First-principles data

GGA-PBEsol gives LiSn<sub>2</sub>Cl<sub>5</sub> (No. 1) (ε<sub>biax</sub> = +3% in the (001) plane, all other strains zero) a m<sub>h</sub>* (harmonic average over directions) of 1.213 m_0, a ΔE vs. the undeformed cell of 3.255 meV atom⁻¹ and a mean in-plane normal stress in the tension-positive convention of 0.688 GPa.
GGA-PBEsol predicts that BaSrCrSnO<sub>6</sub> (No. 216) (-3% biaxial strain parallel to (001)) has a net magnetic moment μ of 0.2 μB per atom.
In the lab, C3H7NO2S (P212121) shows a volume of 9.40 Å³/atom (30 K, diffraction). rVV10 predicts that L-cysteine form I (C<sub>3</sub>H<sub>7</sub>NO<sub>2</sub>S) has a mean atomic volume of 9 Å³ per atom.
r²SCAN predicts that Hg<sub>2</sub>Cd<sub>3</sub>S<sub>3</sub>Se<sub>2</sub> (No. 160) has a computed E<sub>g</sub> of 0.4 eV.
r²SCAN gives Fe<sub>3</sub>Pd<sub>2</sub>Ni (No. 74) (ε<sub>biax</sub> = +1.6% in the (001) plane, all other strains zero) a density of states within about 0.4 eV of the Fermi energy of 0.655 states/eV per atom, a spin polarization near the Fermi level of -60.22 %, a largest single-site spin moment (m<sub>max</sub>) of 3.249 μ_B, a ΔE vs. the undeformed cell of 7.779 meV atom⁻¹ and a mean in-plane normal stress in the tension-positive convention of 5.783 GPa.
SevenNet-l3i5 (machine-learned potential) predicts that CrIr<sub>3</sub> (No. 194) (+0.75% strain applied along the [0001] axis) has a mean atomic volume of 14 Å³ per atom.
r²SCAN gives A15 V<sub>3</sub>Co (-3% strain applied along the [001] axis) a density of states within about 0.2 eV of the Fermi energy of 0.658 states/eV per atom, a ΔE vs. the undeformed cell of 14.20 meV atom⁻¹ and a tension-positive uniaxial stress of -12.45 GPa.
GGA-PBEsol predicts that B20 CrGe (P213) (-1.5% uniaxial strain along [111]) has a mean atomic volume of 13 Å³ per atom.